Ag$_{3}$BrI$_{2}$ in Imm2 by MS-PBEl => volume 34 Å³ per atom
NaTlAu2I4 in I222 by LDA => electron effective mass 0.85 electron masses
Sc$_{2}$HfIn in P4/mmm by HSE06 => density of states within about 0.2 eV of the Fermi level 0.766 states/eV per atom, mean Fermi velocity 3.889 10⁵ m/s, shear modulus (Hill average) 46.80 GPa, Young's modulus (Hill average) 117.0 GPa, elastic constant C11 146.6 GPa, elastic constant C12 21.46 GPa
CsLiTeBr4Cl2 in C2, at 8 GPa by HSE06 => calculated band gap 2.8 eV
Ga$_{2}$AlN$_{2}$As in P3m1, in the unit cell of Ga$_{2}$AlN$_{2}$P by HSE06 => density of states within about 0.2 eV of the Fermi level 0.090 states/eV per atom
Ti$_{3}$Mn$_{2}$Pd in P4/mmm by MACE-MPA-0 (machine-learned potential) => volume 14 Å³ per atom
Ni$_{3}$P$_{2}$ in P$\bar{4}$m2, uniaxially strained by +2% along [100] by optB88-vdW => density of states within about 0.2 eV of the Fermi level 0.748 states/eV per atom
ordered Mg$_{0.25}$Cd$_{0.75}$HfN$_{2}$ in C2, in the unit cell of MgZn$_{3}$Hf$_{4}$N$_{8}$ by HSE06 (remark: doubtful: two programs disagree under PBEsol) => calculated band gap 3.1 eV
CuHg$_{2}$AlTe$_{4}$ in Pmn2$_{1}$ by evGW@r2SCAN => onset of strong absorption (10 per μm) 1.961 eV, reflectance at 589 nm 37.73 %, refractive index at 589 nm 3.995, extinction coefficient at 589 nm 0.843, refractive index at 193 nm 1.592, extinction coefficient at 193 nm 2.087
Cu3Ni3Sn2 in Pm, -2.4% biaxial strain in the (010) plane by r2SCAN => longest distance from Cu to its first shell of neighbours 2.723 Å, strain normal to the (010) plane 2.200 %
MgSc$_{3}$Pt$_{2}$ in P4/mmm by PET-OMat-S (machine-learned potential) => bulk modulus 84 GPa
ordered In$_{0.5}$Al$_{0.5}$Bi in Amm2 by MACE-MPA-0 (machine-learned potential) => transverse speed of sound in a polycrystal 1.318 km/s, elastic Debye temperature 133.4 K
Mn$_{3}$Al$_{2}$B$_{2}$ in Cmmm, collinear AFM, moments changing sign from one (100) plane to the next by LDA => magnetic moment 0.0 μB per atom
lithium orthoantimonate in I4/mmm, in the unit cell of Li$_{3}$UO$_{4}$ by r2SCAN+SOC => calculated band gap 2.0 eV
ordered Mg$_{0.5}$Zn$_{0.5}$La$_{2}$Ag in R$\bar{3}$m, uniaxially strained by -0.5% along [0001] by v2-sregTM => density of states within about 0.2 eV of the Fermi level 1.167 states/eV per atom
Bi$_{2}$SbTe$_{4}$ in Imma by GFN1-xTB (tight binding) => volume 31 Å³ per atom
CsCuC2 in P42/mmc by PBEsol => bulk modulus 29 GPa
Cu2SnS3 in Cc by HSE06 => calculated smallest direct gap 0.562 eV
YNiCu in Pmma by HSE06 => density of states within about 0.2 eV of the Fermi level 0.452 states/eV per atom, shear modulus (Hill average) 21.92 GPa, Young's modulus (Hill average) 60.63 GPa, Poisson's ratio (Hill average) 0.383, longitudinal speed of sound in a polycrystal 4.205 km/s, transverse speed of sound in a polycrystal 1.832 km/s
ordered In$_{0.5}$Al$_{0.5}$Sb$_{0.5}$As$_{0.5}$ in Pmm2 by r2SCAN (remark: without LO-TO splitting) => highest zone-center phonon 329 cm⁻¹
Co$_{5}$Cu$_{2}$Al$_{7}$ in Cmmm by PET-OMat-S (machine-learned potential) => formation energy -0.5 eV per atom
lead monoxide in F$\bar{4}$3m by r2SCAN+rVV10 => formation energy -1.0 eV per atom; vs measured: PbO (phase not stated): formation enthalpy -217.86 kJ/mol, or -1.129 eV/atom (298 K)
Sr2Bi2S7 in Imma by LDA (remark: doubtful) => density of states within about 0.4 eV of the Fermi level 0.236 states/eV per atom
ordered Al$_{0.5}$Ga$_{0.5}$P$_{0.25}$As$_{0.75}$ in F$\bar{4}$3m by r2SCAN => formation energy -0.6 eV per atom
Mn$_{5}$Co in Cmmm by PET-OMat-S (machine-learned potential) => formation energy 0.0 eV per atom
TiPd2In in P4/mmm by PBEsol => density of states within about 0.2 eV of the Fermi level 0.614 states/eV per atom, mean Fermi velocity 3.333 10⁵ m/s, shear modulus (Hill average) 36.38 GPa, Young's modulus (Hill average) 100.8 GPa, elastic constant C11 175.5 GPa, elastic constant C12 156.8 GPa
Ni$_{3}$Zn in I4/mmm by SevenNet-l3i5 (machine-learned potential) => volume 11 Å³ per atom
C6H2B2Cl2O4 in P-1 by LDA => volume 12 Å³ per atom; vs measured: volume 13.04 Å³/atom (100 K, diffraction)
YGa in Cmcm by HSE06 => transverse speed of sound in a polycrystal 3.049 km/s, elastic Debye temperature 347.2 K
Mg$_{3}$In$_{2}$Pb$_{3}$ in Immm by PBEsol => calculated band gap 0.0 eV
Ta$_{3}$Ti$_{3}$Ir$_{2}$ in R32 by HISS => volume 16 Å³ per atom
Co$_{3}$Mo$_{3}$Pt$_{2}$ in Pmm2 by PBEsol+DMFT => largest lasting moment of a d shell in the paramagnet 0.395 μB, largest instantaneous moment of a d shell 1.770 μB, mass enhancement of the quasiparticles 1.522